DFT (PBEsol) predicts that Cd6Te5Se (space group P31m) has a CBM effective mass of 0.06 m_0. r2SCAN+SOC gives VAu (space group P4/mmm) an average volume per atom of 15 Å3/atom. DFT (PBEsol) predicts that CrWTa4 (space group P4/mmm) has a N(E) within ~0.2 eV of EF of 1.055 states/eV per atom, a Hill shear modulus of 49.84 GPa, a polycrystalline Young's modulus (Hill) of 139.4 GPa, an elastic tensor component C11 of 347.2 GPa, an elastic tensor component C12 of 172.9 GPa and an elastic tensor component C13 of 173.9 GPa. r2SCAN meta-GGA gives Ni9Fe2V (space group Immm) (remark: doubtful) a N(E) within ~0.4 eV of EF of 0.826 states/eV per atom, a spin polarization near the Fermi level of -48.03 %, a highest Γ-point phonon frequency of the simulation cell of 281.8 cm-1, a largest atomic spin magnetic moment of 3.179 Bohr magnetons and a ΔH_mix relative to VNi3 (I4/mmm) and FeNi3 (I4/mmm) of 22.71 meV per atom. HSE06+D3 predicts that N (space group Cmcm) (uniaxial [010] strain of +3%, laterally clamped) has a computed direct band gap of 9.659 eV, a strain energy of -0.781 meV per atom and a uniaxial stress (tension positive) of 0.173 GPa. In the lab, N2 (Pa-3) shows an optical gap of 8.5 eV (film, 6 K, VUV absorption). WC predicts that Rb2PbCd2Se4 (space group C2/m) (+3% uniaxial strain along [010]) has an average volume per atom of 30 Å3/atom. r2SCAN meta-GGA predicts that Ba4N2FI (space group R-3m) has a hole conductivity effective mass (directional harmonic mean) of 2.468 m_0. DFT (PBEsol) gives SnCuSb (space group P3m1) a lowest optical phonon frequency at Γ (imaginary shown as negative) of 93.32 cm-1. HSE06 hybrid DFT gives ordered CdS0.75Se0.25 (space group R3m) a computed band-gap energy of 1.7 eV. DFT (PBEsol) gives L10 AuCu (space group P4/mmm) (-1% uniaxial strain along [110]) an average volume per atom of 14 Å3/atom. In experiments on unstrained AuCu (P4/mmm), the volume is 14.39 Å³/atom (diffraction). MACE-MPA-0 (machine-learned potential) gives Mo2WZr (space group Fm-3m) a lowest optical phonon frequency at Γ (imaginary shown as negative) of 154.0 cm-1. DFT (PBEsol) gives In4CuNi (space group P4/mmm) (lattice fixed to that of NiAgIn4) a N(E) within ~0.2 eV of EF of 0.391 states/eV per atom, a direction-averaged Drude plasma frequency of 7.024 eV, a ħω_p,ab of 7.157 eV, a Drude plasma energy ħω_p along the c axis of 6.751 eV, a direction-averaged ρλ of 10.59 10⁻¹⁶ Ω m² and an in-plane ρ0 × λ (⊥ c) of 10.24 10⁻¹⁶ Ω m². r2SCAN meta-GGA predicts that ordered CsYMg0.5Cd0.5Se3 (space group Amm2) (lattice fixed to that of Cs2Y2MgZnSe6) has an average nearest-neighbor distance ⟨dNN⟩ of 2.800 angstrom and a mean Cd-site bond distance (CN = 4) of 2.632 angstrom. HSE06 hybrid DFT gives ZrRu2Ge (space group Fm-3m) (on the lattice of TiRu2Ge) a computed direct band gap of 0.831 eV. HSE06 hybrid DFT gives AlB3N4 (space group Pm) (uniaxial strain ε = -1% along [001]) a computed direct band gap of 4.985 eV. AK13 gives ordered Cs0.5Rb0.5K2TeH (space group I4/mmm) (uniaxial strain ε = -3% along [110]) a computed band-gap energy of 4.8 eV.